Computed values

Na2US3 (C2/m), (010) facet, 5.9 Å slab; DFT (PBEsol); ionization energy: 3.44 eV
Pb5S4Se (I4/m), (110) facet, 13.3 Å slab; DFT (PBEsol); ionization energy: 4.55 eV
Ga2O3 (Pbcn), (100) surface, 3.7 Å film; HISS; ionization energy: 8.22 eV
CuSiAsS (R3m), (11-20) facet, 9.4 Å slab; DFT-LDA; ionization energy: 5.33 eV
TaMoReS6 (Cm), sheet, 2 layers; r2SCAN+D3(BJ) (remark: doubtful); ionization energy: 5.44 eV
AlB2N3 (P6_3/mcm), free-standing 2D crystal, 2-layer stack; N12; ionization energy: 5.12 eV
CdZn4Se3Te2 (Imm2), (010) facet, 8.4 Å slab; HSE06 hybrid DFT; ionization energy: 5.59 eV
KAuI4 (P2_1/c), (001) facet, 20.3 Å slab; HSE06 hybrid DFT; ionization energy: 6.09 eV
orthorhombic perovskite SrSnO3 (Pnma), (001) facet, 8.6 Å slab; r2SCAN meta-GGA; ionization energy: 6.18 eV; vs expt.: SrSnO3 (Pnma): ionisation energy = 8.024 eV (film, 11 nm, in situ UPS)
Ge5Si (P-62m), (10-11) facet, H-terminated 8.8 Å slab; HSE06 hybrid DFT; ionization energy: 5.01 eV
Hf2N2Se (Immm), (010) facet, 12.3 Å slab; HSE06 hybrid DFT; ionization energy: 5.79 eV
MgHg3S3Se (R3m), (11-20) facet, 8.3 Å slab; HSE06 hybrid DFT; ionization energy: 6.22 eV
CsGaSe2 (C2/c), (001) facet, 11.3 Å slab; r2SCAN meta-GGA; ionization energy: 5.32 eV
BaMnAs2O8 (C2/m), (100) facet, 12.1 Å slab; r2SCAN+rVV10 (remark: not the ground state); ionization energy: 6.93 eV
TlHF2, (100)-oriented film, around 9 Å in thickness, indices relative to the ordered structure's axes, outermost F exchanged for Cl; DFT (PBEsol); ionization energy: 7.21 eV
Pt2SSe3, free-standing 2D crystal; DFT-LDA (remark: doubtful); ionization energy: 6.10 eV